Calculated properties

rock salt SnAs in Fm-3m, (110) surface, 12.1 Å film / DFT (PBEsol) (remark: doubtful) / density of states within about 0.2 eV of the Fermi level 0.440 states/eV per atom
BeZn3SeTe3 in Cm, (010) surface, 10.3 Å film / r2SCAN+D4 / electron affinity 3.3 eV
Mn2BaGe2 in I4/mmm, (101) surface, 7.7 Å film / HSE06 hybrid DFT (remark: doubtful) / work function 3.5 eV
Mn3CrPt12 in Im-3m / DFT (PBEsol) / density 18.34 g/cm³ / mean distance to the nearest neighbour 2.728 Å / lattice constant a 7.738 Å / mean distance from Mn to its 12 nearest neighbours 2.739 Å / mean distance from Cr to its 12 nearest neighbours 2.726 Å
BiAgSr in Pnma / AM05 (remark: doubtful: it includes the strain energy of another functional's geometry) / formation energy -0.6 eV/atom
YSeO3F in P21/c, (001) surface, 3.5 Å film / DFT-LDA (remark: doubtful: it includes the strain energy of another functional's geometry) / surface energy 0.6 J/m2
IrRh2Co5 in C2221 / r2SCAN meta-GGA / density of states within about 0.4 eV of the Fermi level 0.862 states/eV per atom / spin polarisation near the Fermi level -50.69 % / largest spin moment on one atom 2.168 μB / energy of mixing from Rh3Co5 and Ir3Co5 in the I-4m2 structure -4.505 meV/atom
Al5InAs5Sb in Cm, neutral In_i, 36-atom cell, from the pure elements / r2SCAN+rVV10 / formation energy 3.2 eV
Ni3CaSb2 in C2/m / DFT (PBEsol) / density of states within about 0.4 eV of the Fermi level 0.731 states/eV per atom / shear modulus (Hill average) 27.95 GPa / Young's modulus (Hill average) 75.09 GPa / Poisson's ratio (Hill average) 0.343 / longitudinal speed of sound in a polycrystal 4.101 km/s / transverse speed of sound in a polycrystal 2.002 km/s
MgHfPd2 in P63/mmc / r2SCAN+SOC / density of states within about 0.4 eV of the Fermi level 0.561 states/eV per atom
Mo3Se4 in R-3, Ti_Mo, 1 in 12 / DFT (PBEsol) / computed gap between filled and empty levels 0.000 eV
AlGa2YN4 in Pmm2, neutral Vac_Ga, 32-atom cell / DFT-LDA / net spin moment of the cell 3 μB / largest spin moment on one atom 0.680 μB
CsCl-type InRh in Pm-3m, Ga_In, 1 in 16 / HSE06 hybrid DFT / substitution energy -0.2 eV
davemaoite (CaSiO3) in Pm-3m, Sr_Ca, 1 in 8 / HISS / computed widest gap near the Fermi level 7.192 eV / computed gap between filled and empty levels 7.192 eV
NbV2W9 in Immm / DFT (PBEsol) / shear modulus (Hill average) 129.9 GPa / Young's modulus (Hill average) 339.4 GPa / highest zone-centre vibration of the computed cell 281.3 cm⁻¹ / energy of mixing from VW3 and NbW3 in the Fm-3m structure 9.584 meV/atom / Poisson's ratio (Hill average) 0.306 / longitudinal speed of sound in a polycrystal 5.280 km/s
Ni3Si in Pm-3m, Ru_Ni, 1 in 24 / HSE06 hybrid DFT / density of states within about 0.4 eV of the Fermi level 0.452 states/eV per atom
In3Pd2Mg2 in C2/m, (100) surface, 13.7 Å film / r2SCAN meta-GGA / mean distance to the nearest neighbour 2.695 Å / distance between the film's outermost nuclei 12.23 Å / shortest distance between two atoms 2.611 Å
scheelite-type BaMoO4 in I41/a, Ga substituting for Mo, 25% Ga / HSE06 hybrid DFT (remark: doubtful: the cell may not be fully relaxed) / computed widest gap near the Fermi level 2.800 eV / computed gap between filled and empty levels 0.629 eV / largest spin moment on one atom 0.734 μB [measured: undoped BaMoO4 (I41/a): band gap = 4.43 eV (Urbach fit of absorption edge)]
IrBa2O4 in I4/mmm / BEEF-vdW / density of states within about 0.4 eV of the Fermi level 0.492 states/eV per atom
In6NP5 in P3m1, Si_N, 1 in 4 / DFT-LDA (remark: doubtful) / net spin moment of the cell 0.902 μB
MnCaGe2O7 in C2 / LAK / largest spin moment on one atom 2.855 μB
W2Cr3V3 in R-3m / AM05 / density of states within about 0.4 eV of the Fermi level 0.797 states/eV per atom
InGaBAs3 in Imm2, C substituting for As (next to 2 B), 1 in 15 / r2SCAN meta-GGA / computed gap between filled and empty levels 0.000 eV
ordered InP0.5Sb0.5 in P1, neutral Sb_In (site 2 of 4), 32-atom cell, from the pure elements / optPBE-vdW (remark: doubtful: it includes the strain energy of another functional's geometry) / formation energy 1.4 eV
Hg2SiS4 in I-42m, (100) surface, 8.7 Å film / DFT-LDA (remark: doubtful: it includes the strain energy of another functional's geometry) / surface energy 0.3 J/m2
ordered Cd0.5Zn0.5S0.5Se0.5 in P-4m2, Hg_Zn (next to 4 S), 1 in 8 / GW (G0W0 from HSE06) / computed widest gap near the Fermi level 2.081 eV / computed gap between filled and empty levels 2.081 eV [measured: Cd0.5Zn0.5S0.5Se0.5 (wurtzite, P63mc): band gap = 2.45 eV (film, 300 K, optical transmission)]
TaNb9 in P4/mmm, (101) surface, 6.4 Å film / HSE06 hybrid DFT / computed band gap 0.0 eV
MoSi2-type Ti2Pd in I4/mmm, Ag substituting for Pd, 1 in 9 / r2SCAN meta-GGA / lattice constant a 3.096 Å / lattice constant c 10.05 Å / mean distance from the doped site to its 8 nearest neighbours 2.765 Å / change in volume per atom 0.800 %
AgCoY4 in C2/c / MACE-MPA-0 (machine-learned potential) / bulk modulus 47 GPa
Al5RhRu4 in P4/mmm, (101) surface, 8.7 Å film / r2SCAN meta-GGA / surface energy 2.7 J/m2
Ga3Cu2Zr2 in P2_1/m, neutral Ga_Zr (9-fold site), 28-atom cell / TM / density of states within about 0.4 eV of the Fermi level 0.400 states/eV per atom
ordered LiBa0.5Sr0.25Ca0.25Bi in C2/m / LC-ωPBE / transverse speed of sound in a polycrystal 2.120 km/s / elastic Debye temperature 225.3 K